Computed values

rVV10 predicts that a 2D sheet of 3R-molybdenum ditelluride (space group R3m) (1L) has a conduction band minimum below the vacuum level of 3.99 eV. In experiments on MoTe2 (P63/mmc), the electron affinity is 4.14 eV (film, 5.6 nm, UPS valence edge combined with the Tauc gap). PBEsol+D3(BJ) predicts that the (110) surface plane of magnesium oxide (MgO) (space group Fm-3m) (slab thickness = 18.0 Å) has a conduction band minimum below the vacuum level of 2.59 eV. In the lab, MgO (rocksalt, Fm-3m) shows an electron affinity of 0.85 eV (300 K). PBE+D3 predicts that a 2D sheet of BiSbI6 (space group R3) (1L) has a conduction band minimum below the vacuum level of 3.90 eV. PBEsol gives the (001) surface of Hf3TiO8 (space group Immm) (10.0 Å film) a conduction band minimum below the vacuum level of 5.48 eV. HSE06 gives the (110) GeSiO4 surface (space group C2221) (slab thickness = 5.1 Å) a conduction band minimum below the vacuum level of 3.83 eV. r2SCAN+rVV10 predicts that a 2D sheet of WSeTe (space group P63mc) (3 layers thick) (remark: doubtful) has a conduction band minimum below the vacuum level of 3.38 eV. PBE+D3 predicts that the (11-20) Al3P2As surface (space group P3m1) (slab thickness = 3.9 Å) has a conduction band minimum below the vacuum level of 3.56 eV. PBE predicts that the (11-20) AlScN2 surface (space group R-3m) (slab thickness = 7.6 Å) has a conduction band minimum below the vacuum level of 2.97 eV. HSE06 gives the (11-20) AlGaSb2 surface (space group R3m) (slab thickness = 6.6 Å) a conduction band minimum below the vacuum level of 4.55 eV. LDA predicts that the (10-10) surface of wurtzite AlAs (space group P63mc) (13.9 Å film) has a conduction band minimum below the vacuum level of 3.95 eV. As measured, AlAs (zincblende, F-43m) has an electron affinity of 3.5 eV (298 K). LDA predicts that the (110) zinc-blende cadmium telluride surface (space group F-43m) (slab thickness = 11.3 Å) has a conduction band minimum below the vacuum level of 4.12 eV. In experiments on CdTe (F-43m), the electron affinity is 4.28 eV (p-type). PBE+D3 predicts that the (110) surface of stishovite (SiO2) (space group P42/mnm) (8.9 Å film) has a conduction band minimum below the vacuum level of 4.01 eV. In the lab, SiO2 (phase not stated) shows an electron affinity of 0.9 eV.